| formula | space group | system | method | volume [Å³ per atom] | experiment |
|---|---|---|---|---|---|
| Tb4Ti3O12 | P-1 | - | r2SCAN meta-GGA | 11 | - |
| GdIr<sub>3</sub>O<sub>6</sub> | C2/m | - | r2SCAN meta-GGA | 13 | - |
| Sr<sub>2</sub>TiTaO<sub>6</sub> | I4/m | - | r2SCAN+D3 | 12 | - |
| ScBeAs | P-6m2 | - | r2SCAN+rVV10 | 15 | - |
| CaGa2N2 | Pnnm | - | r2SCAN meta-GGA | 14 | - |
| Mg4CdSb10 | I41 | - | r2SCAN+rVV10 | 31 | - |
| Ca<sub>4</sub>AcIr | I4/m | - | r2SCAN meta-GGA | 39 | - |
| SrCa<sub>3</sub>Al<sub>16</sub>O<sub>28</sub> | P2 | - | r2SCAN meta-GGA | 13 | - |
| ludwigite-type Cu<sub>2</sub>FeO<sub>2</sub>(BO<sub>3</sub>) | - | - | r2SCAN+U | 10 | - |
| CsBa<sub>4</sub>SrTa<sub>3</sub>Nb<sub>3</sub>O<sub>18</sub> | Pmm2 | - | r2SCAN meta-GGA | 14 | - |
| Al<sub>7</sub>Sb<sub>9</sub> | P3m1 | no spin | r2SCAN+rVV10 | 29 | - |
| Ta<sub>3</sub>S<sub>2</sub> | Aem2 | - | r2SCAN meta-GGA | 18 | volume = 18.05 Å³/atom (diffraction) |
| NaMoSbO<sub>4</sub>F<sub>2</sub> | P-42<sub>1</sub>m | - | r2SCAN+rVV10 | 14 | - |
| Be<sub>3</sub>AlN<sub>3</sub> | P-31m | - | HSE06 hybrid DFT | 7 | - |
| Hg<sub>2</sub>SiSe<sub>4</sub> | I-42m | - | r2SCAN meta-GGA | 28 | - |
| rhombohedral Sb<sub>2</sub>Se<sub>3</sub> | - | - | r2SCAN+rVV10 | 27 | Sb2Se3 (Pnma): volume = 26.92 Å³/atom (diffraction) |
| Li3LuAt6 | C2/m | - | r2SCAN+rVV10 | 36 | - |
| BaZnSiS<sub>4</sub> | Ama2 | - | r2SCAN+rVV10 | 25 | - |
| Nb<sub>4</sub>CN<sub>2</sub> | I4/mmm | - | r2SCAN meta-GGA | 12 | - |
| Ca<sub>9</sub>La<sub>6</sub>Mg<sub>4</sub>Ag<sub>20</sub>Au<sub>6</sub>Te<sub>15</sub> | P4/mmm | - | GGA-PBEsol | 24 | - |
| Mn<sub>2</sub>FeAl | Imm2 | - | r2SCAN meta-GGA | 13 | - |
| Na<sub>8</sub>Be<sub>6</sub>Si<sub>41</sub> | Pmm2 | - | r2SCAN meta-GGA | 19 | - |
| RhIr<sub>2</sub> | Immm | - | HSE06 hybrid DFT | 14 | - |
| Na<sub>2</sub>MgTe<sub>2</sub> | Cmc2<sub>1</sub> | - | r2SCAN meta-GGA | 30 | - |
| Li3Al4AsS6 | R3 | - | r2SCAN meta-GGA | 20 | - |
| MgInMoF<sub>6</sub> | Imma | - | r2SCAN+U | 17 | - |
| BeSe | P6<sub>3</sub>/mmc | - | HSE06 hybrid DFT | 15 | - |
| BiSb<sub>3</sub>Te<sub>6</sub> | C2/m | - | r2SCAN+rVV10 | 33 | - |
| InIrS3 | I41/amd | - | GGA-PBEsol | 21 | - |
| CuSbTeSe | Pnma | - | HSE06+D3 | 25 | - |
| ordered NiGa<sub>0.5</sub>Al<sub>0.5</sub> | P-6m2 | - | r2SCAN meta-GGA | 14 | - |
| PdIBr | R-3 | - | r2SCAN meta-GGA | 35 | - |